Calculated properties

Crystal	Symmetry	Case	Method	Remark	Highest Γ-point phonon frequency [cm⁻¹]	experiment
bismuth(III) telluride	No. 166	(0001) in-plane biaxial strain of -1.6%	PBE+D3(BJ)	without LO-TO splitting	144	unstrained Bi2Te3 (R-3m): highest zone-centre phonon = 137.6 cm⁻¹ (4 K, Raman scattering)
calcium nitride chloride	No. 166	uniaxially strained by -1% along [0001]	DFT (PBEsol)	without LO-TO splitting	430	-
Bi1 Ge1 Sb1 Te4	No. 119	-	PET-OMat-S (machine-learned potential)	without LO-TO splitting	121	-
AgCuCl2	P3m1	-	DFT-LDA	without LO-TO splitting	291	-
Al1 In1 N2	No. 160	-	PET-OMat-S (machine-learned potential)	without LO-TO splitting	704	-
spinel cadmium chromium sulfide	No. 227	(001) in-plane biaxial strain of +1%	r2SCAN meta-GGA	without LO-TO splitting	383	unstrained CdCr2S4 (cubic spinel, Fd-3m): highest zone-centre phonon = 396 cm⁻¹ (single crystal, Raman scattering)
CuAl2	Fm-3m	on the lattice of PtAl2	PET-MAD-S 1.6 (machine-learned potential)	without LO-TO splitting	242	-
zincblende SiSn	-	-	GFN1-xTB (tight binding)	without LO-TO splitting	360	-